Simulation summary

InB2As3 (Fmm2) was studied in rev-vdW-DF2, where its V/N equals 21 Å³/atom.
Within DFT-PBE, zeta phase Zn13Fe ((001) plane strained biaxially by -1%) is found to have a net magnetic moment μ of 0.0 μ_B/atom.
A 2D sheet of ReNbS4 (biaxial in-plane strain ε = +0.8%) was studied in DFT-PBE, where its valence band maximum below the vacuum level equals 5.7 eV.
TaVWC3 (Imm2) was studied in MACE-MPA-0 (machine-learned potential), where its incompressibility equals 334 GPa.
double perovskite BYNO ((111) plane strained biaxially by -1%) was studied in LAK, where its strain energy equals 2.710 meV/atom and its average in-plane stress (σ_xx + σ_yy)/2 (tensile > 0) equals -2.647 GPa.
Si (silicon) was studied in AM05, where its V/N equals 20 Å³/atom. Experimentally, Si (Fd-3m) has a volume of 20.02 Å³/atom (298 K, diffraction).
Within DFT-r2SCAN, PNbS4 (I-4) ((001) plane strained biaxially by +1%) is found to have a strain energy of 0.188 meV/atom and an average in-plane stress (σ_xx + σ_yy)/2 (tensile > 0) of 0.116 GPa.
Al (Fm-3m) (-2% uniaxial strain along [111]) was studied in EAM (force field), where its V/N equals 16 Å³/atom. In experiments on unstrained Al (Fm-3m), the volume is 16.60 Å³/atom (diffraction).
V2Al5 (P4/mbm) (-0.5% biaxial strain in the (001) plane) was studied in PET-MAD-S 1.6 (machine-learned potential), where its strain energy equals 0.797 meV/atom and its average in-plane stress (σ_xx + σ_yy)/2 (tensile > 0) equals -1.637 GPa.
MgCu2-type Al2Sr (Fd-3m) was studied in PBEsol+D3(BJ), where its Hill-averaged Poisson ratio equals 0.192, its longitudinal wave speed c_L in a polycrystal equals 5.681 km s⁻¹, its transverse sound velocity v_t of the polycrystalline aggregate equals 3.507 km s⁻¹ and its Debye temperature from elastic constants equals 411.3 K.
Within revTPSS, Mo3ReS8 (Imm2) (at 2 GPa) is found to have a density of states N(E) averaged over approximately E_F ± 0.4 eV of 0.238 states/eV per atom.
Within DFT-PBEsol, ordered Sc0.5In0.5N (R-3m) (+4.5% uniaxial deformation along [1-100]) is found to have a V/N of 12 Å³/atom.
Ir2GdKS6 (P4/mmm) (under an applied pressure of 4 GPa) was studied in DFT-r2SCAN (remark: doubtful: the run may have ended in a false, metastable or unconverged electronic or spin state), where its density of states N(E) averaged over approximately E_F ± 0.2 eV equals 0.655 states/eV per atom and its spin polarisation near the Fermi level equals 7.47 %.
Within DFT-PBEsol, ordered Ge0.125Si0.875 (Pm) is found to have a shortest center-to-vertex distance in the Si coordination polyhedron of 2.339 Å and a maximum first-shell bond length around silicon of 2.406 Å.
Within PBE+D3(BJ), PtZrS4 (P2/m) (-3% uniaxial deformation along [010]) is found to have a lattice parameter a of 5.685 Å, a b lattice parameter of 3.500 Å, a lattice parameter c of 5.866 Å, a crystal density of 5.901 g cm⁻³, an avg. NN distance r_NN of 2.442 Å and a shortest center-to-vertex distance in the Pt coordination polyhedron of 2.406 Å.
Within PET-MAD-S 1.6 (machine-learned potential), ordered W0.75Mo0.25O3 (Pmm2) ((001) plane strained biaxially by -0.8%) is found to have a strain energy of 2.067 meV/atom and an average in-plane stress (σ_xx + σ_yy)/2 (tensile > 0) of -2.956 GPa.
Zn2SSe (P63mc) was studied in DFT-PBE (remark: doubtful: it includes the strain energy of another functional's geometry), where its E_rel (reference: P3m1 ordering, 38% unlike pairs) equals 0.135 meV/atom.
ordered Ba0.5Ca0.5HfO3 (P4mm) was studied in DFT (LDA), where its harmonic average of the effective mass of holes over crystal directions equals 1.717 m_0.
ordered Sn2.25Ge0.75O4 (C222) was studied in MACE-MPA-0 (machine-learned potential), where its lowest optical-branch frequency at the BZ center (negative for an imaginary mode) equals 51.25 1/cm.
SnSi5 (P3m1) (+0.5% biaxial strain in the (0001) plane) was studied in DFT-PBE, where its lowest optical-branch frequency at the BZ center (negative for an imaginary mode) equals 67.25 1/cm.
Within DFT (LDA), SnHg2 (Fm-3m) (remark: without LO-TO splitting) is found to have a highest optical phonon frequency at Γ of 97 1/cm.
FeSe2 (iron diselenide) (Pa-3) was studied in DFT (LDA) (remark: doubtful), where its density of states N(E) averaged over approximately E_F ± 0.4 eV equals 0.190 states/eV per atom.
Within revPBE, YSc2N3 (P-3m1) (remark: doubtful: the gap is so narrow that the bands may be crossed or inverted) is found to have a calculated direct band gap of 0.801 eV.
Hf2N (P42/mnm) (+3.6% biaxial strain in the (001) plane, other dimensions held) was studied in SevenNet-l3i5 (machine-learned potential), where its strain energy equals 46.83 meV/atom and its average in-plane stress (σ_xx + σ_yy)/2 (tensile > 0) equals 12.45 GPa.
Fe4C (Pm-3m) (at the lattice parameters of Fe4N) was studied in DFT (LDA), where its Hill-averaged Poisson ratio equals 0.277, its longitudinal wave speed c_L in a polycrystal equals 7.748 km s⁻¹, its transverse sound velocity v_t of the polycrystalline aggregate equals 4.306 km s⁻¹ and its Debye temperature from elastic constants equals 669.8 K.
GaIn4CuS8 (F-43m) was studied in DFT (LDA), where its lowest optical-branch frequency at the BZ center (negative for an imaginary mode) equals 41.44 1/cm.
Within DFT-PBE, AlCu2Co2 (I4/mmm) is found to have a density of states N(E) averaged over approximately E_F ± 0.2 eV of 0.983 states/eV per atom, a spin polarisation near the Fermi level of -62.36 % and a highest spin moment of any atom of 0.694 μB.
Within DFT-r2SCAN, CoIrRuTa (Pmmm) is found to have a density of states N(E) averaged over approximately E_F ± 0.2 eV of 0.774 states/eV per atom and a mean magnitude of the group velocity on the Fermi surface of 4.106 10⁵ m/s.
Within RPBE, GeSi3O8 (C2) (-1% uniaxial strain along [010]) is found to have a harmonic average of the effective mass of holes over crystal directions of 2.450 m_0, a strain energy of 0.382 meV/atom and a stress along the uniaxial loading direction (positive for tension) of -0.499 GPa.
Within DFT-PBEsol, Cd2SeTe (Cm) (+2% biaxial strain in the (001) plane) is found to have a V/N of 32 Å³/atom.
Within DFT-PBE, TaSbO5 (Pm) is found to have a CBM effective mass of 0.46 m_0.
MnTiZn2O6 (P4/mmm) (at the lattice parameters of Cd2TiMnO6) was studied in PBE+U, where its highest spin moment of any atom equals 3.210 μB.